rev-vdW-DF2 predicts that a (100)-oriented MoPt2-type Ni2V surface (6.2 Å thick film) has a calculated band gap Eg of 0.00 eV. PBEsol gives a (010)-oriented AuCuIn2O4 surface in C2/m (6.6 Å thick film) a calculated band gap Eg of 0.23 eV. PBEsol gives a (11-20)-oriented MoN2Nb surface in P-6m2 (7.3 Å thick film) a calculated band gap Eg of 0.00 eV. HSEsol predicts that ordered Hg0.5Zn0.5Te in R3m has a calculated band gap Eg of 0.70 eV. PBEsol gives a (100)-oriented FeGe2Mn surface in P21 (4.6 Å thick film) a calculated band gap Eg of 0.00 eV. HSE06@PBE predicts that AlGa2P3 in Imm2 has a calculated band gap Eg of 2.27 eV. HSE06@PBE gives a 2D form of 2H-GaS (4-layer slab) a calculated band gap Eg of 2.45 eV. In the lab, GaS (2H hexagonal, P63/mmc) shows a band gap of 2.7 eV (few layers, 5 layers, spectroscopic imaging ellipsometry). HSE06@PBE predicts that BeBr2 in Ibam has a calculated band gap Eg of 6.52 eV. HSE06 gives a (11-20)-oriented ordered CdS0.5Te0.5 surface in P3m1 (8.7 Å thick film) a calculated band gap Eg of 2.43 eV. PBEsol gives a (110)-oriented CoCuNi2 surface in Pmm2 (4.0 Å thick film) a calculated band gap Eg of 0.00 eV. RPBE predicts that the (100) surface of In2BAs3 in Imm2 (5.9 Å film) has a calculated band gap Eg of 0.34 eV. r2SCAN gives a film with its surfaces parallel to the (110) planes of AgCuPtZn (slab thickness of about 9 Å, indexed in the ordered cell, Ag atoms nearest the surface replaced with Cd) a calculated band gap Eg of 0.00 eV. LDA (VWN) gives a (001)-oriented N3NbTi2 surface in I4/mmm (6.4 Å thick film) a calculated band gap Eg of 0.00 eV. PBEsol predicts that the (010) surface of SnGeSTe in Cm (8.4 Å film) has a calculated band gap Eg of 0.81 eV. WC gives MnP-type GePt in Pnma a calculated band gap Eg of 0.00 eV. Measurements on it find a band gap of 0 eV (B31, a metal, no gap). r2SCAN gives a (100)-oriented Cr2Tl surface in I4/mmm (6.1 Å thick film) (remark: doubtful) a calculated band gap Eg of 0.00 eV.